DFT results

## AlWCo6 (P-6m2)
GGA-PBEsol results
remark: doubtful
net magnetization: 0.59 μB per atom

## tetragonal HgCdS2 (P-4m2)
r2SCAN meta-GGA results
minimum optical phonon frequency ω_min at the Γ point (imaginary modes negative): 28.91 cm^-1

## orthorhombic VTaSe5 (Pmma)
DFT-LDA results
net magnetization: 0.11 μB per atom

## orthorhombic Zr3NbO8 (Pmmm)
GGA-PBEsol results
VRH shear modulus G: 105.0 GPa
Young's modulus E in the Hill approximation: 277.9 GPa
VRH Poisson's ratio: 0.323
longitudinal wave velocity of the polycrystalline aggregate: 7.904 km s⁻¹
transverse elastic wave velocity in the polycrystal: 4.042 km s⁻¹
Debye temperature ΘD from the average sound velocity: 612.8 K

## hieratite (K2SiF6), +3% uniaxial deformation along [111]
r2SCAN meta-GGA results
calculated energy gap: 8.51 eV
lab value: unstrained K2SiF6 (Fm-3m): optical gap = 9.6 eV (powder, 7.3 K, exciton peak in synchrotron VUV luminescence excitation spectrum)

## cubic AgNi3N (Pm-3m)
GGA-PBEsol results
density of states within about 0.4 eV of the Fermi energy: 0.910 states/eV per atom

## GeBiSbS4 (I-4m2), at 2 GPa
MACE-MPA-0 (machine-learned potential) results
mean atomic volume: 23.3 Å^3/atom

## SnSi3 (Fmm2), +1.5% biaxial strain in the (010) plane, other dimensions held
GGA-PBEsol results
remark: without LO-TO splitting
maximum zone-center phonon frequency (no LO-TO splitting): 460 cm^-1

## orthorhombic WFe6Sr4O16 (Fmm2)
PBE+U results
ΔEf: -2.26 eV per atom

## tetragonal InScN2 (P4/mmm), 6 GPa
r²SCANh results
calculated energy gap: 1.71 eV

## orthorhombic MoW2O9 (Cmmm), shear strain of +0.75% between the [001] and [010] directions
GGA-PBEsol results
remark: doubtful: the gap is so narrow that the bands may be inverted
me*: 0.22 mₑ

## tetragonal Y2InGaAs4 (P4/mmm)
DFT-LDA results
remark: doubtful: it includes the strain energy of another functional's geometry
ΔEf: -0.68 eV per atom

## rhombohedral AlIn3O6 (R3), biaxial ε∥ = -3.6%, (0001) plane
PBE+D3(BJ) results
strain energy per atom: 35.81 meV per atom
average in-plane stress (σxx + σyy)/2 (tensile > 0): -13.77 GPa

## tetragonal NbBa2YO6 (P4/mmm)
SevenNet-l3i5 (machine-learned potential) results
bulk modulus K: 128 GPa

## BaCdF2Cl2 (R-3m)
GGA-PBE results
mean atomic volume: 23.6 Å^3/atom

## SnPt2Se6 (P-3m1), +2% biaxial strain in the (0001) plane
r²SCAN+D3(BJ) results
relative change in the (0001) interplanar spacing: -3.390 %

## Ga3AlN4 (P3m1), +1% biaxial strain in the (10-10) plane, other dimensions held
GW (G0W0 from PBE) results
calculated energy gap: 3.38 eV
lab value: Al0.25Ga0.75N (alloy, amorphous): optical gap = 4.1 eV (film, from transmission cutoff near 300 nm, UV-visible transmission)

## hexagonal MoTiN2 (P63/mmc)
GGA-PBEsol results
density of states within about 0.2 eV of the Fermi energy: 0.588 states/eV per atom
VRH shear modulus G: 223.3 GPa
Young's modulus E in the Hill approximation: 547.4 GPa
elastic constant C11: 570.0 GPa
elastic constant C12: 197.2 GPa
elastic constant C13: 170.4 GPa

## trigonal AlGaNAs (P3m1), -3% equibiaxial strain in (0001), other strain components zero
PBE+D3 results
⟨vF⟩: 3.912 10⁵ m/s
strain energy per atom: 20.87 meV per atom
average in-plane stress (σxx + σyy)/2 (tensile > 0): -7.054 GPa

## InGa2Al2Sb5 (R3m), -1% biaxial strain in the (0001) plane
GGA-PBE results
strain energy per atom: 2.044 meV per atom
average in-plane stress (σxx + σyy)/2 (tensile > 0): -1.030 GPa

## wurtzite SiGe (P63mc), biaxial ε∥ = -1.2%, (11-20) plane
PBE0 results
remark: doubtful: the step to a band edge, which was taken from another method's bands, may not hold here
calculated minimum direct energy gap: 1.644 eV

## zinc-blende HgSe (F-43m), +2.4% biaxial strain in the (111) plane
MACE-MPA-0 (machine-learned potential) results
strain energy per atom: 8.309 meV per atom
average in-plane stress (σxx + σyy)/2 (tensile > 0): 1.775 GPa

## Mg2BiCl (R3m)
GGA-PBE results
mean atomic volume: 27.8 Å^3/atom

## alpha-WSi2
GGA-PBEsol results
a-axis length: 3.206 Å
cell parameter along the c axis: 7.828 Å
crystal density: 9.905 g cm⁻³
mean distance to the closest neighbouring atom: 2.599 Å
lab value: a = 3.21 Å (MoSi2 type), density = 9.87 g/cm³ (tetragonal, theoretical density)

## CuPt-ordered GaInSb2 (R3m)
r2SCAN meta-GGA results
remark: without LO-TO splitting
maximum zone-center phonon frequency (no LO-TO splitting): 208 cm^-1

## NaCrO2 (C2/m), +3% uniaxial strain along [001]
HSE06 hybrid DFT results
max. atomic spin moment ms: 2.876 μB

## cubic Se (Pm-3m)
r2SCAN meta-GGA results
density of states within about 0.2 eV of the Fermi energy: 0.475 states/eV per atom
⟨vF⟩: 16.38 10⁵ m/s

## inverse spinel Mg2SnO4 (Imma), +3% shear strain between [010] and [001]
rigid-ion Morse (force field) results
strain energy per atom: 2.936 meV per atom
shearing stress: 2.698 GPa

## rhombohedral Zn5CdS6 (R3m), +2% uniaxial deformation along [0001]
GGA-PBEsol results
hole eff. mass (directional harmonic avg.): 0.541 mₑ
strain energy per atom: 2.727 meV per atom
applied uniaxial stress (σ > 0 for tension): 2.287 GPa

## B2 RuAl (Pm-3m), -3% biaxial strain in the (001) plane
GGA-PBEsol results
mean atomic volume: 12.8 Å^3/atom
lab value: unstrained RuAl (Pm-3m): volume = 13.39 Å³/atom (diffraction)

## monoclinic GeSi3O8 (C2/m), biaxial ε∥ = +1.5%, (100) plane
GGA-PBEsol results
a-axis length: 8.369 Å
length of lattice vector b: 5.556 Å
cell parameter along the c axis: 4.319 Å
crystal density: 4.711 g cm⁻³
mean distance to the closest neighbouring atom: 1.795 Å
shortest Si nearest-neighbour distance: 1.778 Å

## perovskite-type InSc3B, 6 GPa
r2SCAN meta-GGA results
density of states within about 0.2 eV of the Fermi energy: 0.882 states/eV per atom